Simulation summary

With PBEsol, we obtain for KCu2BN2 (I4/mmm) a formation energy of 0.02 eV/atom. Calculations on corundum-type indium sesquioxide (R-3c) (-0.8% biaxial strain in the (0001) plane) with PET-MAD-S 1.6 (machine-learned potential) yield a volume of 12.6 Å³/atom. Experimentally, unstrained In2O3 (R-3c) has a volume of 12.61 Å³/atom (diffraction).